First-principles data

[DFT-HSE06] KNd2AgS4 in Cmcm (remark: 4f levels left out): calculated band gap = 2.09 eV
[DFT-r2SCAN] Ti3MoIr2 in P-3m1, (10-12) surface: surface energy = 3.11 J/m²
[DFT-r2SCAN] V2Mn3Ga in P-3m1, elements: metals: energy of the cheapest swap of two unlike atoms = 0.17 eV
[a hydrogen-like model (on r2SCAN's band mass)] Cd5ZnO6 in C2/m, Li(i) defect (remark: a hydrogen-like estimate): defect's donor level, below the conduction-band bottom = 0.00 eV, defect's deepest level, from the nearer band edge = 0.00 eV
[RPA, on RPBE's structures] Pt2Al in Pnma, (001) surface plane: adsorption energy of H in the RPA = -0.42 eV
[DFT-r2SCAN] Al15Ge16VO48 in P312: bulk modulus = 145 GPa
[HSE06, as a correction to r2SCAN+rVV10] Cu2ZnSiSeS3 in Cm, (001) surface plane: ionisation energy by HSE06 = 5.27 eV, electron affinity by HSE06 = 2.95 eV
[r2SCAN+rVV10] AgZnGaSe3 in C2221, (011) surface plane: surface energy = 0.48 J/m²
[r2SCAN+rVV10] BaBiO3 in Pm-3m, (100) surface: surface energy = 0.85 J/m²
[DFT-HSE06] Ag2InGaTe4 in I-4: calculated least direct gap = 1.13 eV, calculated band gap with spin-orbit coupling = 0.90 eV [measured: AgGa0.5In0.5Te2 (alloy, I-42d): band gap 1.12 eV (film, 295 K, optical absorption edge), band gap 1.16 eV (film, 295 K, optical absorption edge)]
[DFT-r2SCAN] MnFeAl2 in Pmmm, (110) surface plane: work function = 4.42 eV
[DFT-r2SCAN] Ta2Co3Si in P63/mmc, (10-12) surface plane: work function = 4.12 eV
[DFT-r2SCAN] CaMg2As2 in P-3m1, (10-12) surface plane: surface energy = 0.80 J/m²
[the study of a defect (r2SCAN, against HSE06's band edges)] PbZrO3 in Pbam, V on Zr's site: defect's formation energy in mid-gap, under the growth that favours it = 1.06 eV
[r2SCAN+rVV10] Mg3ZnTe4 in Pmm2: net moment = 0.00 μB per atom
[DFT-r2SCAN] MgWO4 in Cmmm: density = 6.81 g/cm³, cohesive energy = 6.01 eV/atom [measured: MgWO4 (P2/c): density 6.89 g/cm³]
[DFT-r2SCAN] monoclinic ZrO2, (111) surface plane: surface energy = 1.35 J/m² [measured: ZrO2 (monoclinic, P21/c): mean surface energy 2.9 J/m² (surface enthalpy, hydrated surface, averaged over facets, calorimetry on nanoparticles)]
[DFT-r2SCAN] Sr7Au3 in P63mc: shear modulus = 8 GPa, Young's modulus = 22 GPa
[DFT-r2SCAN] Bi2ZnO4 in P4/ncc, (001) surface plane: adsorption energy of H by r2SCAN = 0.44 eV, adsorption energy of Cl by r2SCAN = 0.03 eV, adsorption energy of H less that of Cl by r2SCAN = 0.42 eV
[r2SCAN+rVV10] AgZnGaTe3 in C222: calculated band gap = 0.54 eV
[the study of a defect (r2SCAN, against HSE06's band edges)] SnTaO3 in C2, Al(i) defect: defect's formation energy in mid-gap, under the growth that favours it = -0.50 eV, interstitial's formation energy in mid-gap, from its element = -4.35 eV
[DFT-HSE06] AgHg3Cl8 in P-1: calculated least direct gap = 1.69 eV, calculated band gap with spin-orbit coupling = 1.63 eV
[DFT-r2SCAN] Ti2TaO6 in P42/mnm: shear modulus = 111 GPa, Young's modulus = 288 GPa
[DFT-r2SCAN] Zr2MnFe3 in R-3m, (10-11) surface: surface energy = 2.27 J/m²
[r2SCAN+rVV10] MgHg3S4 in P-43m, neutral S vacancy, S-rich: defect formation energy = 1.83 eV
[r2SCAN+rVV10] Th3MgBi5 in P63/mcm: energy of the cheapest swap of two unlike atoms = 0.98 eV
[DFT-r2SCAN] BaLaTe4 in Pmma, (201) surface plane: work function = 4.23 eV
[r2SCAN+rVV10] MoOF3 in Imm2, (100) surface plane: semilocal electron affinity = 5.94 eV, semilocal ionisation energy = 7.17 eV
[r2SCAN+rVV10] PtNb8Se20 in C2/m: exfoliation energy = 21.9 meV/Å², exfoliation energy without the dispersion term = 4.23 meV/Å²
[PET-MAD, on structures that it relaxed and DFT didn't] HfCuGe in Pnma, (010) surface plane (remark: on (010), C next to Cu, Ge and Hf, O to Hf): barrier to splitting adsorbed CO by a learned potential, which relaxed the structures = 1.62 eV, transition-state energy for splitting CO by a learned potential, which relaxed the structures = -0.83 eV
[HSE06, on the structure from r2SCAN, of the electrons alone, at long wavelengths] Nd3FeO6 in Cmc21: birefringence = 0.039, refractive index = 2.006
[DFT-HSE06] ZrBe8Si7As4P12 in P1: net moment = 0.00 μB per atom